## YTa3W2MoS12 [P2_1/m], (010) face
r2SCAN+rVV10 results
surface energy: 0.68 J/m2

## dimanganese arsenide [R-3m]
r²SCAN results
density: 6.27 g/cm³
energy above competing phases: 97 meV/atom
cohesive energy: 3.38 eV/atom
states at Fermi level: 0.48 per eV per atom

## NaCoMnO4 [Pmmn]
r²SCAN results
net moment: 0.00 μB/atom

## Zn24Se6S17 [Pm], (010) face
r²SCAN results
surface energy: 0.46 J/m2

## MoNiB [Pnma], (013) face, nonmagnetic calculation
r²SCAN results
surface energy: 3.21 J/m2

## CaCd2Si2I6F8 [P-3]
HSE results
computed least direct gap: 3.93 eV
computed band gap with spin-orbit coupling: 3.53 eV

## SC16 gallium arsenide [Pa-3], (100) face
r²SCAN results
surface energy: 0.55 J/m2
observed: GaAs (F-43m): surface energy 0.73 J/m² (single crystal, (110) face, indentation bend fracture)

## Ag12Cd5AlSn5MoTe12Se12 [C2]
r2SCAN+rVV10 results
shear modulus: 12 GPa
Young's modulus: 33 GPa

## Ba6WH6O6 [R-3]
r2SCAN+rVV10 results
net moment: 0.00 μB/atom

## IrTaO4 [I41md], start: r²SCAN
GW (G0W0 from r2SCAN) results
computed band gap: 2.30 eV

## TlInW2O8 [P-3m1]
HSE results
computed band gap: 5.71 eV

## NbPdTe5 [Pnma]
r2SCAN+rVV10 results
shear modulus: 16 GPa
Young's modulus: 41 GPa

## KLi2NbS4 [I-42m]
HSE results
computed least direct gap: 3.07 eV

## NdCuBi2 [P4/nmm]
r2SCAN+rVV10 results
density: 10.23 g/cm³
energy above competing phases: 24 meV/atom
states at Fermi level: 0.26 per eV per atom

## HgIn6Te4 [P-1], (10-1) face
r2SCAN+rVV10 results
remark: perhaps lowered by a distortion
surface energy: 0.36 J/m2

## Ir9HgGa8 [P4/nmm]
r²SCAN results
volume: 14.3 Å³/atom

## TiPd2Be [Fm-3m], (311) face
r²SCAN results
surface energy: 1.96 J/m2

## thorium monoselenide [Fm-3m]
r2SCAN+rVV10 results
volume: 26.0 Å³/atom
observed: volume 25.35 Å³/atom (diffraction)

## YbSbSe3 [P21/c], (100) surface
r2SCAN+D4 results
work function: 3.84 eV

## LaGaSi5N8 [Cm]
HSE results
computed least direct gap: 4.38 eV
computed band gap with spin-orbit coupling: 4.33 eV
density: 4.17 g/cm³
energy above competing phases: 70 meV/atom

## TiRh2Zn [Fm-3m]
r²SCAN results
bulk modulus: 214 GPa

## ZnSc2O4 spinel
r2SCANh results
energy of formation: -3.22 eV/atom

## CaRh3Te6 [P-31m], neutral Ca-site vacancy (VCa)
r²SCAN results
change of the net moment by a vacancy: 0.00 μB

## stannite Cu2HgGeTe4
r²SCAN results
net moment: 0.00 μB/atom